Computed values

Q: What does HSE06 hybrid DFT give for monoclinic Y3Sb2Se in C2/m, monoclinic?
A: The volume per atom is 28 A^3/atom.

Task: estimate the HISS result for orthorhombic Ti2VAlN2 in Imm2, orthorhombic.
Answer: calculated VBM–CBM gap 0.0 eV

Q: What does HISS give for tetragonal Sc4TiNbIn6 in I4/mmm, tetragonal?
A: The volume per atom is 21 A^3/atom.

Q: What does HSE06 hybrid DFT give for monoclinic Nb6Mo in C2/m, monoclinic (remark: without LO-TO splitting)?
A: The top zone-centre optical mode is 220 cm⁻¹.

Q: What does r2SCAN meta-GGA give for monoclinic HfV2PtS8 in C2/m, monoclinic?
A: The bulk modulus B is 49 GPa.

Task: estimate the PET-MAD-S 1.6 (machine-learned potential) result for rhombohedral TeSO6 in R-3, rhombohedral.
Answer: stiffness matrix element C44 224.1 GPa, Voigt-Reuss-Hill Poisson ratio ν_VRH 0.129, polycrystalline P-wave velocity 8.129 km/s, transverse sound velocity vt of the polycrystalline aggregate 5.307 km/s and elastic Debye temperature θD 818.5 K

Q: What does HSE06 hybrid DFT give for monoclinic CdZn2HgSeTe3 in Cm, monoclinic (+2% (001) biaxial strain, out-of-plane dimension fixed)?
A: The calculated Eg^dir is 1.037 eV, the strain energy Es is 7.180 meV atom⁻¹ and the average in-plane stress (tensile positive) is 1.805 GPa.

Q: What does DFT (PBEsol) give for BaGa2Te4 in P4/nbm (remark: doubtful: the gap is so narrow that the bands may be inverted)?
A: The electron effective mass m* is 0.20 m₀.

Q: What does HSE06 hybrid DFT give for orthorhombic SrPd in Cmcm, orthorhombic?
A: The calculated VBM–CBM gap is 0.0 eV.

Task: estimate the SevenNet-l3i5 (machine-learned potential) result for triclinic In3BiSb4O12 in P1, triclinic.
Answer: bulk modulus B 22 GPa

Q: What does r2SCAN meta-GGA give for AlIn3N4 in Pm-3m?
A: The E_form is -0.1 eV atom⁻¹.

Task: estimate the PET-OMat-S (machine-learned potential) result for tetragonal Ba4Zn3AgGe4 in I-42m, tetragonal.
Answer: lowest ω_opt(Γ) (< 0 if imaginary) 41.58 cm⁻¹

Measurements on Si0.5Ge0.5 (diamond-type random alloy, Fd-3m) find a highest zone-centre phonon of 490 cm⁻¹ (film, 300 K, Raman scattering).
Q: What does DFT (PBEsol) give for hexagonal SiGe in P-6m2, hexagonal (applied [0001]–[11-20] shear of +2.4%) (remark: without LO-TO splitting)?
A: The top zone-centre optical mode is 460 cm⁻¹.

Q: What does HSE06 hybrid DFT give for orthorhombic CsMg3ZnPAs2 in Pmm2, orthorhombic?
A: The calculated VBM–CBM gap is 1.8 eV.

Q: What does r2SCAN meta-GGA give for tetragonal CaTi2Ir2 in I4/mmm, tetragonal?
A: The density of states N(E) averaged over approximately EF ± 0.2 eV is 0.789 states/eV per atom.

Task: estimate the r2SCAN+D3(BJ) result for MgZn3S2Se2 in R3m (-0.5% uniaxial strain along [0001]).
Answer: strain energy Es 0.180 meV atom⁻¹ and σ (uniaxial, tension positive) -0.536 GPa